DFT results

We ran optB88-vdW on B₁₁Ba₄FO₂₀ (Cmc2₁) and found that its lattice constant a is 18.900 Å, its lattice constant b is 10.707 Å and its lattice constant c is 8.636 Å. As measured, B11Ba4FO20 (Cmc21) has a = 18.811, b = 10.715, c = 8.603 Å (296 K, diffraction, on the paper's own axes).
When rutile ferrous fluoride (P4₂/mnm) is calculated with OFR2, the lattice constant a is 4.620 Å and the lattice constant c is 3.331 Å. Experiment gives it a = 4.67, c = 3.3 Å (rutile type).
When Co₃Nb (P6₃mc) is calculated with r2SCAN meta-GGA, the cohesive energy is 5.16 eV per atom.
We ran HSE06+D3 on NaO₆Si₂V pyroxene and found that its elastic constant C33 is 295 GPa, its elastic constant C44 is 70.4 GPa and its elastic constant C66 is 102 GPa.
When pyrite-type platinum diantimonide (Pa3̄) is calculated with BLYP, the elastic constant C33 is 168 GPa, the elastic constant C44 is 35.5 GPa and the elastic constant C66 is 35.5 GPa. In the lab, it shows a C44 of 59 GPa (pyrite, single crystal, 298 K, ultrasonic pulse-echo).
We ran vdW-DF-cx on CuInTe₂ (copper indium telluride) (I4̄2d) and found that its lattice constant a is 6.207 Å and its lattice constant c is 12.450 Å. When it is measured, a = 6.18, c = 12.39 Å (polycrystal, 300 K, X-ray diffraction).
We ran rev-vdW-DF2 on GeNa₂S₄Sr (R3c) and found that its calculated band gap is 2.5 eV. As measured, it has an optical gap of 3.8 eV (at an unstated temperature, from the absorption edge).
When chalcopyrite zinc germanium arsenide (I4̄2d) (r2SCAN-optimized structure) is calculated with r2SCANh, the calculated least direct gap is 1.08 eV. Experimentally, it has a band gap of 1.15 eV (chalcopyrite, at Γ).